DFT results

We ran r²SCAN on InS₆SnTa [P312, No. 149] and found that its energy of formation is -0.70 eV per atom. We ran HSE on Hf$_3$Ca$_2$O$_8$ [No. 2] and found that its energy of formation is -3.44 eV per atom. When In5Te [Cm] is calculated with r²SCAN, the energy of formation is -0.09 eV per atom. We ran r²SCAN on KTa2Mo2Si8N16 [Cmcm] and found that its energy of formation is -1.18 eV per atom. When Ag2(AsF6)F [Fd-3m] is calculated with r2SCAN+rVV10, the energy of formation is -1.90 eV per atom. When BaSr7Cu4(NO4)(AsO4)7 [Pm] is calculated with r2SCAN+U, the energy of formation is -2.02 eV per atom. We ran r2SCAN+rVV10 on Sn$_8$Cd$_7$Cu$_{16}$EuTe$_{24}$S$_8$ [No. 8] and found that its energy of formation is -0.33 eV per atom. When BeZn$_4$Ca$_{15}$O$_{20}$ [No. 1] is calculated with r2SCANh, the energy of formation is -2.82 eV per atom. When Ni5SnBi [Cmcm] is calculated with r²SCAN, the energy of formation is 0.02 eV per atom. We ran HSE on Mn$_2$CrB$_3$O$_9$ [No. 15] and found that its energy of formation is -2.27 eV per atom. We ran r²SCAN on SmBe2Si2 [I4/mmm] and found that its energy of formation is -0.36 eV per atom. When Ba$_{12}$SrO$_{20}$ [No. 139] is calculated with r²SCAN, the energy of formation is -2.31 eV per atom. We ran HSE06+D3 on Pt$_{17}$PdS$_{36}$ [No. 10] and found that its energy of formation is -0.41 eV per atom. When CuPt$_4$K [No. 187] is calculated with r²SCAN, the energy of formation is -0.15 eV per atom. We ran r2SCAN+U on NiSbF$_5$ [No. 15] and found that its energy of formation is -2.34 eV per atom. When PtFe [No. 141] is calculated with r²SCAN, the energy of formation is -0.28 eV per atom. In the lab, PtFe (P4/mmm) shows a formation enthalpy of -46 kJ/mol (high-temperature direct synthesis calorimetry). We ran r²SCAN on Ba$_3$HfO$_6$ [No. 10] and found that its energy of formation is -2.96 eV per atom. We ran r2SCAN+rVV10 on Sr4C26O3(CO3) [P321] and found that its energy of formation is -0.73 eV per atom. We ran r²SCAN on Ga$_2$SiO$_5$ [No. 15] and found that its energy of formation is -2.31 eV per atom. We ran r2SCAN+rVV10 on SnMg$_4$As$_4$ [No. 62] and found that its energy of formation is -0.56 eV per atom. When GaBiSe$_3$ [No. 40] is calculated with r2SCAN+rVV10, the energy of formation is -0.53 eV per atom. When In$_2$Sr$_9$As$_6$Te$_3$ [No. 12] is calculated with r2SCAN+rVV10, the energy of formation is -1.40 eV per atom. When BePt$_8$Ni$_3$ [No. 164] is calculated with r²SCAN, the energy of formation is -0.20 eV per atom. We ran r²SCAN on TiTa3Re4 [R-3m] and found that its energy of formation is -0.51 eV per atom.